First-principles data

BAlN$_2$ (space group P3m1) was studied in PBE0, where its computed smallest direct gap equals 7.501 eV.
Within DFT-PBE, BaFe$_{12}$B$_6$ (space group R$\bar{3}$m) is found to have a formation energy of -0.17 eV/atom.
Experiment gives ZnTe (F-43m) a Poisson's ratio of 0.3, a longitudinal speed of sound of 3.8 km/s (298 K) and a Debye temperature of 225 K (from low-temperature elastic constants, on a single crystal). ZnTe was studied in DFT-PBE, where its Poisson's ratio (Hill average) equals 0.284, its longitudinal speed of sound in a polycrystal equals 3.703 km/s, its transverse speed of sound in a polycrystal equals 2.035 km/s and its elastic Debye temperature equals 218.7 K.
WMo (space group R$\bar{3}$m) was studied in RPBE, where its density of states within about 0.2 eV of the Fermi level equals 0.799 states/eV per atom and its energy relative to the P4/mmm structure equals 401.8 meV/atom.